Calculated properties

Pd4Mg3Al [P4/mmm, No. 123], P4/mmm atomic arrangement with 50% mixed pairs by HSE -> calculated band-gap energy 0.0 eV
AlBN2 [P-4m2, No. 115] by GW (G0W0@PBE) -> calculated Eg (direct) 4.582 eV
C14H14Cl2HgN2O [P-1, No. 2] by PET-MAD-S 1.6+D3(BJ) (machine-learned potential) -> average volume per atom 11 Å³/atom [lab value: volume = 11.55 Å³/atom (293 K, diffraction)]
CsRbSn2O3 [R-3m, No. 166] by r²SCAN -> electron band mass 0.32 mₑ
Y2Cu4As5 [I4/mmm, No. 139] by r²SCAN -> E_f -0.7 eV per atom
Mo4GaGeC2 [P-6m2] by LAK -> calculated band-gap energy 0.0 eV
C7H10O5 [P1, No. 1], external pressure of 1 GPa by MACE-MPA-0+D3(BJ) (machine-learned potential) -> lowest zone-centre optic mode frequency (negative when imaginary) 82.39 cm⁻¹
Li3TaO4 [I-43m, No. 217] by GW (G0W0@r2SCAN) -> calculated Eg (direct) 6.978 eV [lab value: Li3TaO4 (alloy, Fm-3m): smallest direct gap = 4.95 eV (diffuse reflectance)]
TaCoRu [P63/mmc, No. 194] by MACE-MPA-0 (machine-learned potential) -> lowest zone-centre optic mode frequency (negative when imaginary) 86.17 cm⁻¹
Y5Ge2O12 [C2/m, No. 12] by GGA-PBEsol -> N(E) within ~0.4 eV of EF 0.649 states/eV per atom
Cd2Hg3Te5 [R3m, No. 160] by Stillinger-Weber (force field) -> lowest zone-centre optic mode frequency (negative when imaginary) 23.64 cm⁻¹
WAl8 [I4/mmm], +1% biaxial strain in the (001) plane by EAM (force field) (remark: doubtful: it relaxed to a cell whose proportions differ from the given one's by over 8%) -> average volume per atom 17 Å³/atom
Ag2Cd2InGa [Pm, No. 6], (001) biaxial strain, ε = +1.2% by SCAN+rVV10 -> N(E) within ~0.2 eV of EF 0.304 states/eV per atom
SrCaRuH6 [F-43m, No. 216] by r²SCAN -> electron band mass 0.70 mₑ
Ca2Ag2Bi2Se3S3 [Pm, No. 6] by revTPSS (remark: doubtful: it includes the strain energy of another functional's geometry) -> E_f -0.9 eV per atom
SnTe3 [Cmcm, No. 63] by LDA (VWN) -> N(E) within ~0.2 eV of EF 0.579 states/eV per atom
SrCaIrAuIn4 [P1, No. 1], +2% (001) biaxial strain, out-of-plane dimension fixed by HSE12 -> calculated band-gap energy 0.0 eV
PbMn2F6 [P-31m, No. 162] by SCAN (remark: doubtful: it includes the strain energy of another functional's geometry) -> E_f -2.8 eV per atom
HfZr5GaSb2 [Amm2, No. 38], -3% (001) biaxial strain, out-of-plane dimension fixed by r²SCAN -> nearest-neighbor distance averaged over all atoms 2.803 Å, minimum distance from Hf to its nearest neighbors 2.646 Å, largest Hf–ligand distance in the first coordination shell 3.302 Å
Ni2CuIn2 [P-3m1, No. 164], +3% (0001) biaxial strain, out-of-plane dimension fixed by MGGAC -> N(E) within ~0.2 eV of EF 0.569 states/eV per atom
W4CuAgGa2 [Pm, No. 6], +3% (001) biaxial strain, out-of-plane dimension fixed by HSE -> N(E) within ~0.2 eV of EF 0.308 states/eV per atom, ΔE vs. the undeformed cell 30.57 meV/atom, average in-plane stress (σxx + σyy)/2 (tensile > 0) 10.71 GPa
Hf2Fe2In [P4/mbm, No. 127] by PBEsol+DMFT -> calculated band-gap energy 0.0 eV
CsCrP2S7 [C2] by LDA (remark: doubtful: it includes the strain energy of another functional's geometry) -> E_f -0.7 eV per atom
Li2CuSbS4 [Pc, No. 7], (001) biaxial strain, ε = -2% by r²SCAN -> lattice parameter a 6.245 Å, b-axis length 6.559 Å, unit-cell edge length c 10.17 Å, ρ 3.304 g/cc, nearest-neighbor distance averaged over all atoms 2.323 Å, minimum distance from S to its nearest neighbors 2.270 Å